First-principles data

DFT-PBEsol run on La2PdIrMg4 (Amm2) finished: theoretical band-gap energy = 0.00 eV
hybrid DFT (HSE06) run on RhCu2 (I4/mmm) finished: theoretical band-gap energy = 0.00 eV
r²SCAN+D3(BJ)-ATM run on ScNbO4 (C2/m) finished: theoretical band-gap energy = 3.76 eV; vs observed: ScNbO4 (monoclinic wolframite-type, P2/c): band gap 4.8 eV (powder, UV-vis diffuse reflectance)
rSCAN run on H (Pa-3) (remark: doubtful: the pseudopotential, basis or grid may have caused an error) finished: theoretical band-gap energy = 9.72 eV; vs observed: H2 (solid, P63/mmc): band gap 15.0 eV (solid molecular hydrogen)